trigonal Sn2ZrS3Te3 (space group P3m1, #156), +1.6% strain applied along the [11-20] axis
functional: DFT-HSE06
density of states within about 0.2 eV of the Fermi energy: 0.133 states/eV per atom

hexagonal Sr2NiPd (space group P63/mmc, #194)
functional: DFT-PBEsol
lowest Γ-point phonon frequency excluding acoustic modes (imaginary reported as negative): 14.15 cm-1

rhombohedral Ga2AlB2P5 (space group R3m, #160), ordering with R3m symmetry, 29% of pairs unlike
functional: DFT-HSE06
remark: doubtful: it includes the strain energy of another functional's geometry
energy per atom referenced to the R3m-ordered phase with 14% unlike pairs: 8.976 meV per atom

hexagonal FePtAl (space group P63/mmc, #194)
functional: DFT-PBEsol
net magnetization: 0.87 Bohr magnetons per atom

rhombohedral ZnInSbSe (space group R3m, #160)
functional: rMS-RPBEl
density of states within about 0.2 eV of the Fermi energy: 0.037 states/eV per atom

orthorhombic C8O4Se2 (space group Pnnm, #58)
functional: r²SCAN+D4
average volume per atom: 14.8 A^3/atom
experimental value: volume 15.39 Å³/atom (diffraction)

rhombohedral ordered Si0.4Ge0.6 (space group R3m, #160), at p = 1.5 GPa
functional: DFT-HSE06
calculated E_gap: 1.06 eV
experimental value: Si0.4Ge0.6 (alloy, amorphous): optical gap 1.41 eV (film, hydrogenated alloy)

trigonal Hf2C (space group P-3m1, #164)
functional: DFT-HSE06
density of states within about 0.2 eV of the Fermi energy: 0.490 states/eV per atom
mean magnitude of the group velocity on the Fermi surface: 4.291 10⁵ m/s
elastic constant C11: 346.6 GPa
elastic constant C12: 68.01 GPa
elastic constant C13: 50.96 GPa
elastic constant C33: 291.8 GPa

CuAgF2 (space group Pmma)
functional: vdW-DF3-opt2
formation energy from the elements: -0.88 eV atom⁻¹

orthorhombic Cr3Au (space group Cmmm, #65)
functional: rev-vdW-DF2
remark: not the ground state; doubtful
density of states within about 0.2 eV of the Fermi energy: 0.991 states/eV per atom
mean magnitude of the group velocity on the Fermi surface: 3.254 10⁵ m/s

tetragonal HfPd2In (space group P4/mmm, #123), +0.75% strain applied along the [100] axis
functional: DFT (LDA)
average volume per atom: 17.3 A^3/atom

tetragonal Sr2Mn3Sb2O2 (space group I4/mmm, #139), ferromagnetically ordered
functional: DFT-r2SCAN
formation energy from the elements: -1.45 eV atom⁻¹

monoclinic TiSnPtSe6 (space group Cm, #8)
functional: r²SCAN+rVV10
volumetric mass density: 6.556 g/cm^3
nearest-neighbor distance averaged over all atoms: 2.547 angstrom
unit-cell parameter a: 13.97 angstrom
lattice constant b: 3.706 angstrom
lattice parameter c: 8.508 angstrom
conventional-cell β: 106.1 deg

hexagonal LiO (space group P63/mmc, #194), +1.5% uniaxial deformation along [1-100], cell otherwise fixed
functional: DD-r²SCANH
calculated E_gap: 6.62 eV
experimental value: unstrained LiO (P63/mmc): optical gap 3.0 eV (powder, 295 K, UV/Vis diffuse reflectance)

monoclinic Cu2HgGeSe3Te (space group Cm, #8), +3.6% uniaxial deformation along [010], cell otherwise fixed
functional: DFT-HSE06
remark: doubtful
calculated lowest direct band-gap energy E_dir: 0.285 eV

triclinic Sr3PbCu2O6 (space group P1, #1), ordered Cm structure
functional: DFT-r2SCAN
energy relative to the C2 ordering: 12.40 meV per atom

monoclinic C26H12Cl4GaSe14 (space group P21/m, #11)
functional: rVV10
remark: doubtful: the average over energy may be far from the value at the Fermi level itself, and can even change the other way
density of states within about 0.4 eV of the Fermi energy: 0.057 states/eV per atom

Bi-IV
functional: DFT-r2SCAN
calculated E_gap: 0.00 eV
experimental value: Bi (phase not stated): band gap 0.8 eV (monolayer, planar honeycomb bonded to SiC(0001), topologically nontrivial gap)

Al5BN5P (space group Cm)
functional: DFT-r2SCAN
calculated lowest direct band-gap energy E_dir: 1.244 eV

Sn3Si3C4Ge2 (space group Cm), +1.6% biaxial strain in the (001) plane
functional: DFT (LDA)
calculated E_gap: 0.00 eV

monoclinic Al8C2S7O (space group Cm, #8), -1.5% biaxial strain parallel to (010)
functional: DFT-r2SCAN
average volume per atom: 18.2 A^3/atom

tetragonal MgHfYAg (space group P4mm, #99), keeping the MgHfZrAg lattice
functional: DFT-PBEsol
density of states within about 0.2 eV of the Fermi energy: 0.989 states/eV per atom
mean magnitude of the group velocity on the Fermi surface: 2.889 10⁵ m/s

Co3CuAl3 (space group R3m)
functional: DFT-r2SCAN
remark: doubtful
average volume per atom: 12.5 A^3/atom

cubic NbCo2Ag (space group Fm-3m, #225)
functional: DFT-r2SCAN
volumetric mass density: 9.839 g/cm^3
nearest-neighbor distance averaged over all atoms: 2.595 angstrom
unit-cell parameter a: 5.992 angstrom
mean bond length between the Ag site and its 8 nearest neighbours: 2.595 angstrom